TiGeO<sub>4</sub> (space group Cmmm, no. 65), with the lattice vectors of SnGeO<sub>4</sub> | PBE | G<sub>H</sub>: 94.28 GPa | Young's modulus (Voigt–Reuss–Hill average): 228.7 GPa | ν<sub>H</sub>: 0.213 | longitudinal wave speed c<sub>L</sub> in a polycrystal: 7.512 km/s | polycrystalline shear wave velocity: 4.539 km/s
cubic VC | PBEsol | atomic volume: 8.8 A^3/atom [measured: volume = 9.14 Å³/atom (diffraction)]
Al<sub>4</sub>P<sub>2</sub>AsSb (space group Pmm2, no. 25), at 1.5 gigapascals | PBE+D3 | reciprocal of the direction-averaged inverse hole effective mass: 0.361 m_0
LaGaTe<sub>3</sub> (space group P3m1, no. 156) | PBE+D3(BJ) | density ρ: 5.697 g/cm³ | mean nearest-neighbour (NN) spacing: 2.841 Å | cell parameter a: 4.410 Å | cell length c: 10.23 Å | mean bond length between the Ga site and its 4 nearest neighbours: 2.726 Å [measured: LaGaTe3 (hexagonal): density = 6.41 g/cm³ (X-ray density)]